Calculated properties

[LAK] monoclinic tantalum niobium nitride (TaNbN) [Cm], -0.8% (001) biaxial strain: calculated band gap = 0.00 eV
[PBE] tetragonal Ti-Ta-Co compound TiTaCo₆ [P4/mmm]: magnetic moment = 0.54 μB/atom
[MS2] hexagonal Ba1 I2 P1 Y1 [P6̄m2], at p = 6 GPa: calculated smallest direct gap = 0.885 eV
[LDA] rhombohedral Al2 N1 P1 [R3m], +1% uniaxial deformation along [11̄00], cell otherwise fixed (remark: without LO-TO splitting): highest zone-center phonon = 647 cm-1
[PET-MAD-S 1.6 (machine-learned potential)] orthorhombic As1 B1 In1 Sb1 [Pmm2], ε_biax = +1% in the (001) plane, all other strains zero (remark: doubtful: it relaxed to a cell whose proportions differ from the given one's by over 8%): energy relative to the unstrained cell = 1.935 meV/atom, mean in-plane stress, positive in tension = 1.346 GPa
[LDA] trigonal Mo1 Re1 S2 Se2 [P3m1]: density of states within about 0.2 eV of the Fermi level = 0.447 states/eV per atom
[PBE] tetragonal lanthanum rhodium germanide (LaRh₂Ge₂) [I4/mmm]: formation energy = -0.86 eV/atom
[LDA] rhombohedral lithium erbium selenide (LiErSe₂) [R3̄m]: magnetic moment = 0.73 μB/atom
[HSE06@PBE] thallium gallium sulfide (TlGaS₂), atomically thin sheet, biaxial strain ε∥ = -1% (remark: doubtful): ionization potential = 7.01 eV
[mBJ] tetragonal strontium lead tin oxide (SrPbSn₂O₆) [P4/mmm] (remark: doubtful): hole mass (harmonic mean over directions) = 1.496 m_e
[PBE] rhombohedral Hg1 S1 Se1 Zn1 [R3m] (remark: doubtful): shear modulus (Hill average) = 18.76 GPa, Young's modulus (Hill average) = 50.21 GPa, elastic constant C11 = 75.23 GPa, elastic constant C12 = 35.83 GPa, elastic constant C13 = 36.60 GPa, elastic constant C33 = 102.4 GPa
[LDA] Fe9PtPd2 [Cmmm], +1.8% shear strain between [100] and [010]: magnetic moment = 1.88 μB/atom
[PBEsol] rhombohedral indium aluminum oxide (InAlO₃) [R3c], +2.25% (0001) biaxial strain: energy relative to the unstrained cell = 13.84 meV/atom, mean in-plane stress, positive in tension = 9.681 GPa
[SevenNet-l3i5+D3(BJ) (machine-learned potential)] parascandolaite (KMgF₃), ε_biax = +1% in the (110) plane, all other strains zero (remark: without LO-TO splitting): highest zone-center phonon = 441 cm-1 [measured: KMgF3 (Pm-3m): highest zone-centre phonon 457 cm⁻¹ (at room temperature, by far-infrared reflectivity, on a single crystal)]
[CHGNet 0.3.0 (machine-learned potential)] monoclinic barium lanthanum silver sulfide (Ba₂LaAg₅S₆) [C2/m], +1.2% (001) biaxial strain: energy relative to the unstrained cell = 1.143 meV/atom, mean in-plane stress, positive in tension = 0.582 GPa
[r²SCAN+rVV10] SiO2 [P6222]: calculated band gap = 6.20 eV [measured: SiO2 (hexagonal, P3121): band gap 8.9 eV (direct)]
[PBEsol] hexagonal Ni-Al compound NiAl [P6̄m2]: density of states within about 0.2 eV of the Fermi level = 0.378 states/eV per atom, mean Fermi velocity = 6.231 10⁵ m/s, Drude plasma energy (mean over directions) = 6.208 eV, Drude plasma energy (in the basal plane) = 4.880 eV, Drude plasma energy (along c) = 8.246 eV, resistivity times mean free path, ρλ (mean over directions) = 9.967 10⁻¹⁶ Ω m²
[PBE+D3(BJ)] trigonal S3 Se5 Ta2 W2 [P3m1]: density = 8.589 g/cm³, mean distance to the nearest neighbour = 2.501 Å, lattice constant a = 3.306 Å, lattice constant c = 24.94 Å, mean distance from the Ta site to its 6 nearest neighbours = 2.519 Å
[r²SCAN] trigonal Ru-Co-Ni compound Ru₃Co₂Ni [P3̄m1]: density of states within about 0.2 eV of the Fermi level = 1.002 states/eV per atom, spin polarisation near the Fermi level = 22.14 %, largest spin moment on one atom = 2.035 μB
[optB88-vdW] trigonal Cd1 Cu2 O4 Si1 [P3̄m1], same cell size and shape as Cu₂ZnSiO₄: density of states within about 0.2 eV of the Fermi level = 0.336 states/eV per atom
[r²SCAN] Na2TaO3 [C2/m]: mean distance from the Ta site to its 6 nearest neighbours = 2.103 Å
[PET-OMat-S (machine-learned potential)] monoclinic indium gallium aluminum nitride (InGa₄AlN₆) [Cm] (remark: without LO-TO splitting): highest zone-center phonon = 686 cm-1
[PBE] tetragonal Y-Co-In compound Y₂Co₂In [P4/mbm]: magnetic moment = 0.18 μB/atom
[PET-MAD-S 1.6 (machine-learned potential)] orthorhombic ordered PbS₀.₅Se₀.₅ [Imma]: bulk modulus = 52 GPa
[PET-MAD-S 1.6 (machine-learned potential)] monoclinic platinum palladium silicide (PtPdSi₂) [Cc]: formation energy = -0.62 eV/atom
[PBEsol] tetragonal Bi1 P1 S4 [I4̄]: electron effective mass = 0.56 m_e
[PBEsol] ZrTiO4 [Cmmm], -1% biaxial strain in the (001) plane: hole mass (harmonic mean over directions) = 1.864 m_e
[PBE+D3(BJ)] monoclinic Mo1 Se5 Te3 W3 [Pm], shear strain of +1.8% between the [010] and [001] directions (remark: doubtful): electron effective mass = 0.54 m_e
[PBE] GaAlAsSb [P3m1]: volume = 27.1 Å³/atom
[SevenNet-0 (machine-learned potential)] CsCl-type IrGa: bulk modulus = 206 GPa
[PBE] rhombohedral lithium tantalum niobium oxide (Li₂TaNbO₆) [R3], -1% (0001) biaxial strain: calculated band gap = 3.56 eV
[GW (G0W0@PBE)] layered alpha-LiAlO₂, +0.75% (0001) biaxial strain: calculated band gap = 9.03 eV